Computed values

[r²SCAN] TiRuRh2 (P4/mmm, No. 123): resistivity ρ at 300 K = 17.6 uOhm cm
[BEEF-vdW] In3AlN4 (Pm, No. 6): volume = 14.7 A^3/atom
[PBEsol] Ti2GeN (R-3m, No. 166): resistivity ρ at 300 K = 22.7 uOhm cm
[SevenNet-0 (machine-learned potential)] Mg2VTaN4 (P2/m): ΔEf = -1.08 eV per atom
[rev-vdW-DF2] TaRuAl (Imma): DOS near EF (about ±0.2 eV) = 1.103 states/eV per atom
[PBEsol] KTaO3 (Amm2, No. 38): volume = 12.7 A^3/atom; vs experiment: KTaO3 (Pm-3m): volume 12.69 Å³/atom (298 K, diffraction)
[HSE06] orthorhombic LaTaO4 (remark: without LO-TO splitting): ω_max(Γ) = 845 cm⁻¹; vs experiment: LaTaO4 (P21/c): highest zone-centre phonon 832 cm⁻¹ (polycrystal, 97.5% dense, infrared reflectivity fit)
[HSE06] ZnTe (F-43m), -1% biaxial strain in the (001) plane: computed smallest valence-to-conduction band gap at the same k-point = 2.269 eV; vs experiment: unstrained ZnTe (cubic, F-43m): band gap 2.2 eV (298 K)
[rSCAN] CsRbAuAs (Ama2, No. 40) (remark: doubtful: it includes the strain energy of another functional's geometry): ΔEf = -0.56 eV per atom
[LDA] Ca2MnI6 (P-31m, No. 162) (remark: doubtful): hole effective mass (harmonic mean over directions) = 1.069 m_e
[r²SCAN] MgAg2SnTe4 (I-4, No. 82), -1.2% uniaxial strain along [100]: volume = 33.6 A^3/atom
[PBEsol] ZnGa2SiAs4 (I-42m, No. 121), -1% biaxial strain in the (100) plane: strain energy per atom = 1.648 meV/atom, average in-plane stress (tensile positive) = -1.216 GPa
[HSE06] Ag2Rh5 (I4/mmm, No. 139): computed electronic band gap = 0.00 eV
[PBEsol] SnGe5Si2 (Cmm2, No. 35), +4.5% biaxial strain in the (001) plane (remark: without LO-TO splitting): ω_max(Γ) = 348 cm⁻¹
[HSE06+D3(BJ)] BaBi2O4 (C2/m, No. 12), at 1.5 GPa: softest optical mode frequency at q = 0 (negative if unstable) = 44.89 cm⁻¹
[MACE-MPA-0+D3(BJ) (machine-learned potential)] In2GaAlAs3P (Cm, No. 8), -2% biaxial strain in the (001) plane (remark: without LO-TO splitting): ω_max(Γ) = 355 cm⁻¹